First-principles data

With PBE, we obtain for Co2FeNi (space group #123) a ρ of 8.700 g/cm^3, a mean nearest-neighbor separation of 2.479 angstrom, a unit-cell parameter a of 2.479 angstrom, a lattice parameter c of 7.220 angstrom and a ⟨d⟩ from the Co site to its 12 NNs of 2.504 angstrom.

With LDA, we obtain for ordered Si0.5Sn0.5 (space group #221) a ρ of 6.003 g/cm^3, a mean nearest-neighbor separation of 2.977 angstrom, a unit-cell parameter a of 3.437 angstrom and a minimum nearest-neighbour distance for Sn of 2.977 angstrom.

With PBEsol, we obtain for ordered In0.5Al0.5O (space group #166) a ρ of 6.235 g/cm^3, a mean nearest-neighbor separation of 2.145 angstrom, a unit-cell parameter a of 2.900 angstrom, a lattice parameter c of 19.07 angstrom and a ⟨d⟩ from the In site to its 12 NNs of 2.833 angstrom.

With PBEsol, we obtain for ordered AlP0.5As0.5 (space group #115) a ρ of 3.065 g/cm^3 and a mean nearest-neighbor separation of 2.400 angstrom.

With rVV10, we obtain for MoO6Re (space group #11) a ρ of 6.236 g/cm^3, a mean nearest-neighbor separation of 1.811 angstrom, a unit-cell parameter a of 3.794 angstrom, a lattice parameter b of 3.770 angstrom, a lattice parameter c of 14.08 angstrom and an interaxial angle β in the conventional cell of 90.24 degrees.

With PBE, we obtain for CoPtTe2 (space group #166) a ρ of 9.371 g/cm^3, a mean nearest-neighbor separation of 2.531 angstrom, a unit-cell parameter a of 3.629 angstrom, a lattice parameter c of 23.73 angstrom and a ⟨d⟩ from the Te site to its 4 NNs of 2.531 angstrom.

Calculations on cubic strontium hafnium oxide ([110] axis strained uniaxially by -1.6%) with PBE yield a ρ of 7.413 g/cm^3, a mean nearest-neighbor separation of 2.226 angstrom, a shortest O nearest-neighbour distance of 2.060 angstrom, a largest O–ligand distance in the first coordination shell of 2.074 angstrom and an avg. transverse strain ε_T of 0.436 %. In the lab, unstrained SrHfO3 (perovskite) shows a density of 7.74 g/cm³ (from unit-cell volume).

Calculations on In3N4Zr (space group #221) with PBEsol yield a ρ of 8.030 g/cm^3, a mean nearest-neighbor separation of 2.334 angstrom, a unit-cell parameter a of 4.667 angstrom and a ⟨d⟩ from the In site to its 6 NNs of 2.334 angstrom.

With PBEsol, we obtain for stishovite (silicon dioxide) (at 9 gigapascals) a ρ of 4.352 g/cm^3, a mean nearest-neighbor separation of 1.757 angstrom and a minimum nearest-neighbour distance for Si of 1.757 angstrom. Experimentally, SiO2 (stishovite, P42/mnm) at ambient pressure has a density of 4.28 g/cm³ (calculated from X-ray cell).

Calculations on cubic BiRb3 ([110] axis strained uniaxially by -1.6%) with r2SCAN yield a ρ of 4.262 g/cm^3, a mean nearest-neighbor separation of 3.878 angstrom, a shortest Rb nearest-neighbour distance of 3.877 angstrom, a largest Rb–ligand distance in the first coordination shell of 3.905 angstrom and an avg. transverse strain ε_T of 0.496 %. Experiment gives unstrained BiRb3 (cubic, Fm-3m) a density of 4.27 g/cm³ (X-ray density).

With PBE, we obtain for ordered Si0.5Ge0.5 (space group #194) a ρ of 4.572 g/cm^3, a mean nearest-neighbor separation of 2.636 angstrom, a unit-cell parameter a of 3.779 angstrom, a lattice parameter c of 5.914 angstrom and a minimum nearest-neighbour distance for Si of 2.636 angstrom.

Calculations on MoWO5 (space group I4mm) with PBEsol yield a ρ of 4.847 g/cm^3, a mean nearest-neighbor separation of 1.869 angstrom, a unit-cell parameter a of 5.226 angstrom, a lattice parameter c of 9.025 angstrom and a ⟨d⟩ from the Mo site to its 5 NNs of 1.888 angstrom.

Calculations on AsBiLi2S6Sn (space group #143) with LDA yield a ρ of 4.579 g/cm^3, a mean nearest-neighbor separation of 2.513 angstrom, a unit-cell parameter a of 6.420 angstrom, a lattice parameter c of 6.186 angstrom and a Li-site bond distance averaged over the first neighbor shell of 2.907 angstrom.

With PBEsol, we obtain for Hf2O9SnSr3 (space group #164) a ρ of 7.173 g/cm^3, a mean nearest-neighbor separation of 2.210 angstrom, a unit-cell parameter a of 5.775 angstrom, a lattice parameter c of 7.073 angstrom and a ⟨d⟩ from the Sr site to its 3 NNs of 2.886 angstrom.

Calculations on B2CGeHg (space group #31) with PBEsol yield a ρ of 7.037 g/cm^3, a mean nearest-neighbor separation of 1.944 angstrom, a unit-cell parameter a of 2.833 angstrom, a lattice parameter b of 11.51 angstrom, a lattice parameter c of 4.442 angstrom and a ⟨d⟩ from the Hg site to its 9 NNs of 2.864 angstrom.

With PBEsol, we obtain for ordered MoZr0.5Ti0.5N2 (space group #25) a ρ of 7.871 g/cm^3, a mean nearest-neighbor separation of 2.137 angstrom, a unit-cell parameter a of 3.049 angstrom, a lattice parameter b of 4.296 angstrom, a lattice parameter c of 6.235 angstrom and a ⟨d⟩ from the Mo site to its 6 NNs of 2.173 angstrom.

With rVV10, we obtain for CPb2SeTe5 (space group #156) a ρ of 6.977 g/cm^3, a mean nearest-neighbor separation of 2.936 angstrom, a unit-cell parameter a of 4.230 angstrom and a lattice parameter c of 17.56 angstrom.

With LDA, we obtain for lanthanum lutetium oxide (space group #156) a ρ of 8.758 g/cm^3, a mean nearest-neighbor separation of 2.238 angstrom, a unit-cell parameter a of 3.705 angstrom, a lattice parameter c of 5.771 angstrom and a ⟨d⟩ from the Lu site to its 4 NNs of 2.152 angstrom.

Calculations on NbS4W (space group #187) with PBE+D3(BJ) yield a ρ of 6.233 g/cm^3, a mean nearest-neighbor separation of 2.434 angstrom, a unit-cell parameter a of 3.224 angstrom, a lattice parameter c of 11.99 angstrom and a ⟨d⟩ from the Nb site to its 6 NNs of 2.448 angstrom.

With PBE, we obtain for MnPPt (space group #189) a ρ of 10.86 g/cm^3, a mean nearest-neighbor separation of 2.375 angstrom, a unit-cell parameter a of 6.321 angstrom, a lattice parameter c of 3.725 angstrom and a ⟨d⟩ from the Pt site to its 4 NNs of 2.430 angstrom.

With PBE, we obtain for O4VW (space group #113) a ρ of 7.779 g/cm^3, a mean nearest-neighbor separation of 1.932 angstrom, a unit-cell parameter a of 4.751 angstrom, a lattice parameter c of 5.652 angstrom and a ⟨d⟩ from the V site to its 6 NNs of 1.984 angstrom.

With PBE+D3(BJ), we obtain for SSeTa (space group #187) a ρ of 8.026 g/cm^3, a mean nearest-neighbor separation of 2.533 angstrom, a unit-cell parameter a of 3.361 angstrom, a lattice parameter c of 12.35 angstrom and a ⟨d⟩ from the Ta site to its 6 NNs of 2.533 angstrom.

Calculations on V2WNb (space group Fm-3m) with PBEsol yield a ρ of 10.73 g/cm^3, a mean nearest-neighbor separation of 2.670 angstrom, a unit-cell parameter a of 6.165 angstrom and a ⟨d⟩ from the Nb site to its 8 NNs of 2.670 angstrom.

With r2SCAN, we obtain for Hf3CN2 (space group C2/m) (C2/m order with 44% unlike pairs) a ρ of 13.48 g/cm^3, a mean nearest-neighbor separation of 2.258 angstrom, a unit-cell parameter a of 16.73 angstrom, a lattice parameter b of 3.219 angstrom, a lattice parameter c of 5.585 angstrom and an interaxial angle β in the conventional cell of 109.5 degrees.

With PBEsol, we obtain for hexagonal close-packed elemental tin a ρ of 7.563 g/cm^3, a mean nearest-neighbor separation of 3.316 angstrom, a unit-cell parameter a of 3.341 angstrom, a lattice parameter c of 5.394 angstrom and a ⟨d⟩ from the Sn site to its 12 NNs of 3.328 angstrom. As measured, Sn (white tin, I41/amd) has a density of 7.28 g/cm³ (293 K).

With PBE, we obtain for LaRh2B2C (space group I4/mmm) a ρ of 8.006 g/cm^3, a mean nearest-neighbor separation of 1.954 angstrom, a unit-cell parameter a of 3.896 angstrom, a lattice parameter c of 10.34 angstrom and a ⟨d⟩ from the Rh site to its 4 NNs of 2.227 angstrom. Measurements on it find a = 3.896, c = 10.247 Å (polycrystal, powder X-ray diffraction).

Calculations on CNb2P (space group #156) with PBE yield a ρ of 5.617 g/cm^3, a mean nearest-neighbor separation of 2.167 angstrom, a unit-cell parameter a of 3.407 angstrom, a lattice parameter c of 6.726 angstrom and a ⟨d⟩ from the P site to its 4 NNs of 2.478 angstrom. In experiments on CNb2P (P63/mmc), the density is 7.09 g/cm³ (theoretical density from lattice parameters).

Calculations on C2NbSi2Sn (space group #156) with PBEsol yield a ρ of 5.512 g/cm^3, a mean nearest-neighbor separation of 2.028 angstrom, a unit-cell parameter a of 3.151 angstrom, a lattice parameter c of 10.22 angstrom and a ⟨d⟩ from the Nb site to its 3 NNs of 2.644 angstrom.

Calculations on CdCaO2 (space group P-4m2) with PBEsol yield a ρ of 4.599 g/cm^3, a mean nearest-neighbor separation of 2.213 angstrom, a unit-cell parameter a of 3.747 angstrom and a ⟨d⟩ from the Ca site to its 4 NNs of 2.227 angstrom.

Calculations on Co3NiV8 (space group Pm-3m) with PBEsol yield a ρ of 6.456 g/cm^3, a mean nearest-neighbor separation of 2.372 angstrom, a unit-cell parameter a of 5.489 angstrom and a ⟨d⟩ from the V site to its 4 NNs of 2.377 angstrom.

Calculations on germanium(II) sulfide (space group #216) with rev-vdW-DF2 yield a ρ of 3.128 g/cm^3, a mean nearest-neighbor separation of 2.623 angstrom, a unit-cell parameter a of 6.058 angstrom and a minimum nearest-neighbour distance for Ge of 2.623 angstrom. In the lab, GeS (amorphous) shows a density of 3.31 g/cm³ (red-brown form, specific gravity).

With PBEsol, we obtain for HgLi3 (space group #221) a ρ of 5.384 g/cm^3, a mean nearest-neighbor separation of 2.890 angstrom, a unit-cell parameter a of 4.087 angstrom and a ⟨d⟩ from the Li site to its 12 NNs of 2.890 angstrom.